Calculated properties

crystal & symmetry & system & functional & result & experiment \\
\hline
Al2Ga2P2AsSb & Cm & -1.5% biaxial strain in the (100) plane & GGA-PBEsol & lattice constant a 13.42 Å; lattice constant b 3.956 Å; lattice constant c 6.843 Å; density 4.194 g/cm³; mean distance to the nearest neighbour 2.396 Å; shortest distance from As to its first shell of neighbours 2.399 Å & - \\
Al$_{5}$B$_{2}$N$_{7}$ & R3m & - & r²SCAN & lattice constant a 2.964 Å; lattice constant c 50.63 Å; density 3.291 g/cm³; mean distance to the nearest neighbour 1.744 Å & - \\
ZnHgSeTe & R3m & - & GGA-PBEsol & lattice constant a 3.947 Å; lattice constant c 20.19 Å; density 8.639 g/cm³; mean distance to the nearest neighbour 2.753 Å & - \\
Cu$_{2}$SrO$_{2}$ & I4$_{1}$/amd & -1.6% biaxial strain in the (001) plane & GGA-PBE & lattice constant a 5.463 Å; lattice constant c 9.977 Å; density 5.504 g/cm³; mean distance to the nearest neighbour 1.983 Å; shortest distance from Cu to its first shell of neighbours 1.859 Å; longest distance from Cu to its first shell of neighbours 1.859 Å & unstrained Cu2SrO2 (I41/amd): a = 5.469, c = 9.826 Å (powder), density = 5.54 g/cm³ (single crystal, X-ray density, X-ray diffraction) \\
Pt$_{2}$Gd$_{2}$O$_{7}$ pyrochlore & - & - & PBE+U & lattice constant a 10.37 Å & a = 10.263 Å (300 K, powder XRD) \\
Ga4TeSe2S & P3m1 & P3m1 order with 0% unlike pairs & PBE+D3(BJ) & lattice constant a 3.812 Å; lattice constant c 15.84 Å; density 4.968 g/cm³; mean distance to the nearest neighbour 2.466 Å & - \\
AgCsF$_{2}$ & R-3m & - & GGA-PBE & lattice constant a 3.974 Å; lattice constant c 18.33 Å; density 5.540 g/cm³; mean distance to the nearest neighbour 2.676 Å & - \\
BiLiO$_{3}$ & R-3c & - & GGA-PBEsol & lattice constant a 5.405 Å; lattice constant c 14.22 Å; density 7.308 g/cm³; mean distance to the nearest neighbour 1.952 Å; shortest distance from Bi to another atom 2.113 Å & - \\
CdPdHf$_{4}$ & C2/m & -2% uniaxial strain along [010] & GGA-PBE & lattice constant a 12.42 Å; lattice constant b 3.178 Å; lattice constant c 6.498 Å; density 12.50 g/cm³; mean distance to the nearest neighbour 2.980 Å; shortest distance from Cd to its first shell of neighbours 3.029 Å & - \\
Si$_{5}$C$_{3}$Ge$_{2}$ & P3m1 & - & GGA-PBE & lattice constant a 3.083 Å; lattice constant c 16.82 Å; density 3.859 g/cm³; mean distance to the nearest neighbour 2.103 Å & - \\
Al$_{5}$As$_{4}$Sb & R3m & - & GGA-PBEsol & lattice constant a 4.085 Å; lattice constant c 50.10 Å; density 3.828 g/cm³; mean distance to the nearest neighbour 2.477 Å; shortest distance from As to its first shell of neighbours 2.458 Å; longest distance from As to its first shell of neighbours 2.486 Å & - \\
Fe$_{2}$CoO$_{4}$ & Fd-3m & - & GGA-PBEsol & lattice constant a 7.984 Å; density 6.124 g/cm³ & a = 8.386 Å (powder X-ray diffraction), density = 5300 kg/m³ (literature input to plate model) \\
CoCa$_{3}$Si$_{2}$O$_{8}$ & C2/c & - & PBE+U & lattice constant a 9.621 Å; lattice constant b 5.295 Å; lattice constant c 13.43 Å; β of the conventional cell 92.20 ° & - \\
ZnHgS$_{2}$ & P3m1 & +2% biaxial strain in the (11-20) plane & GGA-PBEsol & lattice constant a 3.988 Å; lattice constant c 6.710 Å; density 6.055 g/cm³; mean distance to the nearest neighbour 2.395 Å; shortest distance from Zn to its first shell of neighbours 2.332 Å; longest distance from Zn to its first shell of neighbours 2.414 Å & - \\
chalcopyrite GaCuS$_{2}$ & I-42d & - & GGA-PBE & lattice constant a 5.373 Å; lattice constant c 10.63 Å; density 4.270 g/cm³; mean distance to the nearest neighbour 2.316 Å; shortest distance from Cu to another atom 2.314 Å & a = 5.355, c = 10.485 Å, density = 4.369 g/cm³ (single crystal) \\
Ni$_{2}$Pt$_{2}$GeSi$_{3}$ & Pm & - & GGA-PBEsol & lattice constant a 5.351 Å; lattice constant b 3.505 Å; lattice constant c 5.849 Å; density 10.06 g/cm³; mean distance to the nearest neighbour 2.332 Å; β of the conventional cell 90.28 ° & - \\
ScInAlGaO6 & R3 & -0.75% biaxial strain in the (0001) plane & GGA-PBEsol & lattice constant a 5.085 Å; lattice constant c 14.02 Å; density 5.595 g/cm³; mean distance to the nearest neighbour 1.945 Å; shortest distance from Ga to its first shell of neighbours 1.948 Å; longest distance from Ga to its first shell of neighbours 2.064 Å & - \\
Pb2Hf2N3F3 & Pmmm & at 12 GPa & GGA-PBE & lattice constant a 3.968 Å; lattice constant b 4.149 Å; lattice constant c 8.498 Å; density 10.33 g/cm³; mean distance to the nearest neighbour 2.213 Å; shortest distance from Hf to its first shell of neighbours 2.002 Å & - \\
Sn$_{2}$LaKO$_{6}$ & P4/mmm & +1% uniaxial strain along [001] & GGA-PBEsol & lattice constant a 4.040 Å; lattice constant c 8.267 Å; density 6.294 g/cm³; mean distance to the nearest neighbour 2.193 Å; shortest distance from Sn to its first shell of neighbours 2.032 Å; longest distance from Sn to its first shell of neighbours 2.101 Å & - \\
Nb4AsP3 & C2 & +1% biaxial strain in the (010) plane & GGA-PBEsol & lattice constant a 4.785 Å; lattice constant b 11.26 Å; lattice constant c 4.785 Å; density 6.953 g/cm³; mean distance to the nearest neighbour 2.534 Å; shortest distance from Nb to its first shell of neighbours 2.514 Å & - \\
BiK$_{2}$SbO$_{6}$ & R3 & - & GGA-PBE & lattice constant a 5.638 Å; lattice constant c 18.56 Å; density 4.924 g/cm³; mean distance to the nearest neighbour 2.171 Å; shortest distance from Bi to its first shell of neighbours 2.147 Å; longest distance from Bi to its first shell of neighbours 2.169 Å & - \\
In$_{4}$SbAs$_{3}$ & P-43m & - & GGA-PBEsol & lattice constant a 6.202 Å; density 5.609 g/cm³; mean distance to the nearest neighbour 2.672 Å; shortest distance from In to its first shell of neighbours 2.658 Å; longest distance from In to its first shell of neighbours 2.773 Å & - \\
ReTiGe & P-62m & +2% uniaxial strain along [11-20] & r²SCAN & lattice constant a 6.901 Å; lattice constant c 3.256 Å; density 11.23 g/cm³; mean distance to the nearest neighbour 2.555 Å; shortest distance from Re to its first shell of neighbours 2.463 Å; longest distance from Re to its first shell of neighbours 2.596 Å & - \\
Mo$_{7}$WN$_{8}$ & Cm & at 6 GPa & GGA-PBE & lattice constant a 9.894 Å; lattice constant b 5.695 Å; lattice constant c 5.650 Å; density 10.09 g/cm³; mean distance to the nearest neighbour 2.144 Å; shortest distance from W to its first shell of neighbours 2.160 Å & - \\
HfZr2Nb2N5 & I4mm & at 20 GPa & GGA-PBEsol & lattice constant a 3.098 Å; lattice constant c 21.95 Å; density 9.724 g/cm³; mean distance to the nearest neighbour 2.175 Å; shortest distance from Nb to its first shell of neighbours 2.191 Å; longest distance from Nb to its first shell of neighbours 2.218 Å & - \\
Ga2S2Te & I41md & - & GGA-PBEsol & lattice constant a 7.078 Å; lattice constant c 10.16 Å; density 4.323 g/cm³; mean distance to the nearest neighbour 2.361 Å; shortest distance from Ga to its first shell of neighbours 2.311 Å; longest distance from Ga to its first shell of neighbours 2.562 Å & - \\
HfZr4C2N3 & R-3m & - & GGA-PBE & lattice constant a 3.278 Å; lattice constant c 40.12 Å; density 8.132 g/cm³; mean distance to the nearest neighbour 2.295 Å & - \\
PbInTi$_{6}$ & P-6m2 & -1% biaxial strain in the (11-20) plane & LDA & lattice constant a 5.765 Å; lattice constant c 4.646 Å; density 7.481 g/cm³; mean distance to the nearest neighbour 2.818 Å; shortest distance from In to its first shell of neighbours 2.870 Å; longest distance from In to its first shell of neighbours 2.933 Å & - \\
Ta$_{3}$Hf$_{3}$BC$_{5}$ & Cm & +0.8% biaxial strain in the (001) plane & GGA-PBEsol & lattice constant a 14.10 Å; lattice constant b 3.230 Å; lattice constant c 6.409 Å; density 13.45 g/cm³; mean distance to the nearest neighbour 2.250 Å; shortest distance from C to its first shell of neighbours 2.232 Å & - \\
Ga$_{4}$InAs$_{5}$ & R3m & - & GGA-PBE & lattice constant a 4.128 Å; lattice constant c 50.65 Å; density 5.121 g/cm³; mean distance to the nearest neighbour 2.503 Å; shortest distance from Ga to its first shell of neighbours 2.480 Å; longest distance from Ga to its first shell of neighbours 2.516 Å & - \\
HfTiV2O8 & Cmm2 & +1.2% uniaxial strain along [100] & GGA-PBE & lattice constant a 6.604 Å; lattice constant b 6.646 Å; lattice constant c 6.007 Å; density 5.747 g/cm³; mean distance to the nearest neighbour 1.903 Å; shortest distance from V to its first shell of neighbours 1.809 Å & - \\
Cu$_{19}$Rh$_{7}$Mn$_{2}$ & P4/mmm & - & GGA-PBE & lattice constant a 3.690 Å; lattice constant c 26.23 Å & - \\